Simulation summary

* YBa4SbO8 [Cmmm, no. 65]: DFT-r2SCAN (remark: has imaginary modes) electronic dielectric constant 3.86, refractive index 1.97, Δn 0.040, optical reflectivity at photon energies below Eg 0.106, αel 27.9 Å³ per formula unit, maximum polar-mode LO frequency ωLO 695 cm⁻¹
* Sr(OH)Br [C2/m]: DFT-r2SCAN electronic dielectric constant 2.81, ionic dielectric constant 3.77, refractive index 1.68, Δn 0.018, optical reflectivity at photon energies below Eg 0.064, αel 7.45 Å³ per formula unit
* NbBiBaO6 [P-31c, no. 163]: DFT-r2SCAN electronic dielectric constant 4.35, ionic dielectric constant 14.0, refractive index 2.09, Δn 0.446, optical reflectivity at photon energies below Eg 0.124, αel 18.8 Å³ per formula unit
* chalcopyrite AlCuSe2 [I-42d, no. 122]: DFT-HSE06 electronic dielectric constant 6.34, refractive index 2.52, Δn 0.007, optical reflectivity at photon energies below Eg 0.186, αel 13.2 Å³ per formula unit [lab value: electronic permittivity 6.3 (chalcopyrite, from refractive index squared), refractive index 2.6 (chalcopyrite)]
* Ti3Sc4O12 [P1, no. 1]: DFT-HSE06 electronic dielectric constant 4.85, refractive index 2.20, Δn 0.070, optical reflectivity at photon energies below Eg 0.141, αel 27.3 Å³ per formula unit
* Ba3Ta6Si4O26 [P-62m]: DFT-HSE06 electronic dielectric constant 3.62, refractive index 1.90, Δn 0.120, optical reflectivity at photon energies below Eg 0.097, αel 60.8 Å³ per formula unit
* KCe(SO4)2·H2O [P2_1/c, no. 14]: r2SCAN+U and HSE06 electronic dielectric constant 2.49, ionic dielectric constant 5.61, refractive index 1.58, Δn 0.053, optical reflectivity at photon energies below Eg 0.050, αel 15.6 Å³ per formula unit [lab value: refractive index 1.588 (single crystal, at 591 nm, middle principal value, 298 K)]
* AgNiO(AsO4) [P-1]: DFT-HSE06 electronic dielectric constant 6.71, refractive index 2.59, Δn 1.178, optical reflectivity at photon energies below Eg 0.196, αel 15.0 Å³ per formula unit
* Ru2Ba5O10 [C222_1, no. 20]: DFT-HSE06 electronic dielectric constant 4.54, refractive index 2.13, Δn 0.143, optical reflectivity at photon energies below Eg 0.130, αel 35.8 Å³ per formula unit
* Ga2Ca2O5 [Ima2, no. 46]: DFT-HSE06 electronic dielectric constant 3.44, refractive index 1.85, Δn 0.023, optical reflectivity at photon energies below Eg 0.090, αel 11.6 Å³ per formula unit
* SnMg2SiAs4 [I-4, no. 82]: r2SCAN and r2SCAN+rVV10 electronic dielectric constant 9.18, ionic dielectric constant 2.31, refractive index 3.03, Δn 0.107, optical reflectivity at photon energies below Eg 0.254, αel 35.3 Å³ per formula unit
* Ag3Mg2F7 [I4/mmm]: DFT-HSE06 electronic dielectric constant 2.54, refractive index 1.59, Δn 0.005, optical reflectivity at photon energies below Eg 0.052, αel 12.3 Å³ per formula unit
* Ta2FeF12 [P-1, no. 2]: DFT-HSE06 electronic dielectric constant 2.25, refractive index 1.50, Δn 0.008, optical reflectivity at photon energies below Eg 0.040, αel 14.1 Å³ per formula unit
* GePO3F [P2_1/c, no. 14]: r2SCAN and r2SCAN+rVV10 electronic dielectric constant 2.81, ionic dielectric constant 3.25, refractive index 1.68, Δn 0.076, optical reflectivity at photon energies below Eg 0.064, αel 7.59 Å³ per formula unit
* ScAuS2 [R3m, no. 160]: DFT-r2SCAN (remark: has imaginary modes) electronic dielectric constant 9.89, refractive index 3.14, Δn 0.368, optical reflectivity at photon energies below Eg 0.268, αel 14.7 Å³ per formula unit, maximum polar-mode LO frequency ωLO 412 cm⁻¹
* PtSrF6 [R-3m, no. 166]: DFT-r2SCAN (remark: has imaginary modes) electronic dielectric constant 2.71, refractive index 1.65, Δn 0.104, optical reflectivity at photon energies below Eg 0.060, αel 9.22 Å³ per formula unit, maximum polar-mode LO frequency ωLO 623 cm⁻¹
* monoclinic Ga2S3 [Cc]: DFT-HSE06 electronic dielectric constant 5.32, refractive index 2.31, Δn 0.038, optical reflectivity at photon energies below Eg 0.156, αel 15.4 Å³ per formula unit [lab value: size of the birefringence 0.0239 (β, monoclinic, single crystal); Ga2S3 (γ, F-43m): electronic permittivity 5.8 (298 K, infrared reflectivity)]
* monoclinic InKRb2F6: DFT-HSE06 electronic dielectric constant 1.98, refractive index 1.41, Δn 0.002, optical reflectivity at photon energies below Eg 0.029, αel 11.0 Å³ per formula unit
* rocksalt RbI [Fm-3m, no. 225]: r2SCAN and r2SCAN+rVV10 electronic dielectric constant 2.70, ionic dielectric constant 1.86, refractive index 1.64, Δn 0.000, optical reflectivity at photon energies below Eg 0.059, αel 8.41 Å³ per formula unit [lab value: electronic permittivity 2.6, refractive index 1.6474 (at 589.3 nm)]
* CaFe2F10 [Pc]: DFT-HSE06 electronic dielectric constant 2.41, refractive index 1.55, Δn 0.006, optical reflectivity at photon energies below Eg 0.047, αel 14.3 Å³ per formula unit
* 51R-SiC [R3m, no. 160]: DFT-HSE06 electronic dielectric constant 6.44, refractive index 2.54, Δn 0.050, optical reflectivity at photon energies below Eg 0.189, αel 3.18 Å³ per formula unit [lab value: SiC (3C, F-43m): electronic permittivity 6.52 (300 K); SiC (moissanite, P63mc): refractive index 2.67; SiC (phase not stated): size of the birefringence 0.043 (single crystal, at 589 nm)]
* Li3AlMo2O14As2 [P-1, no. 2]: DFT-HSE06 electronic dielectric constant 3.45, refractive index 1.86, Δn 0.219, optical reflectivity at photon energies below Eg 0.090, αel 26.3 Å³ per formula unit
* MnLaSrSbO6 [Pc, no. 7]: DFT-HSE06 electronic dielectric constant 4.02, refractive index 2.01, Δn 0.018, optical reflectivity at photon energies below Eg 0.112, αel 15.9 Å³ per formula unit
* Ba2NdNbO6 [C2/m]: DFT-r2SCAN electronic dielectric constant 4.50, ionic dielectric constant 42.1, refractive index 2.12, Δn 0.019, optical reflectivity at photon energies below Eg 0.129, αel 20.4 Å³ per formula unit
* SrN [C2/m, no. 12]: DFT-HSE06 electronic dielectric constant 6.75, refractive index 2.60, Δn 0.515, optical reflectivity at photon energies below Eg 0.197, αel 6.71 Å³ per formula unit
* Cs7Ni4F15 [P21/c]: r2SCAN+U and HSE06 electronic dielectric constant 2.33, ionic dielectric constant 4.20, refractive index 1.53, Δn 0.009, optical reflectivity at photon energies below Eg 0.043, αel 36.0 Å³ per formula unit
* cubic RhLiO2: DFT-HSE06 electronic dielectric constant 5.28, refractive index 2.30, Δn 0.000, optical reflectivity at photon energies below Eg 0.155, αel 5.35 Å³ per formula unit
* 6H-Ta2Ba4O9 [P6_3/m, no. 176]: DFT-r2SCAN electronic dielectric constant 3.63, ionic dielectric constant 13.4, refractive index 1.91, Δn 0.103, optical reflectivity at photon energies below Eg 0.097, αel 29.7 Å³ per formula unit
* Ag4ZrSe4 [I-42m]: DFT-HSE06 electronic dielectric constant 6.37, refractive index 2.52, Δn 0.044, optical reflectivity at photon energies below Eg 0.187, αel 35.2 Å³ per formula unit
* tetragonal WNiSr2O6: DFT-HSE06 electronic dielectric constant 4.35, refractive index 2.09, Δn 0.004, optical reflectivity at photon energies below Eg 0.124, αel 15.5 Å³ per formula unit
* TiInF6 [P-1, no. 2]: r2SCAN+U and HSE06 electronic dielectric constant 2.22, ionic dielectric constant 4.11, refractive index 1.49, Δn 0.018, optical reflectivity at photon energies below Eg 0.039, αel 7.82 Å³ per formula unit
* ZrSrTeO6 [P312, no. 149]: DFT-HSE06 electronic dielectric constant 3.26, refractive index 1.81, Δn 0.212, optical reflectivity at photon energies below Eg 0.083, αel 13.7 Å³ per formula unit